First-principles data

compound  symmetry  case  functional  result  experiment
NiPdSiTi  #216  -  MACE-MPA-0 (machine-learned potential)  E_form -0.53 eV/atom  -
Ga4Mn  #229  (111) biaxial strain, ε = -1%  DFT-LDA  calculated band gap 0.00 eV  unstrained Ga4Mn (Im-3m): band gap = 0 eV (a metal, no gap)
H2Kr  #136  -  r2SCAN+rVV10  calculated smallest direct gap 9.073 eV  -
Pb5S4Te  #156  -  r2SCAN meta-GGA  min. optical phonon freq. at Γ (imag. as negative) 10.27 cm^-1  -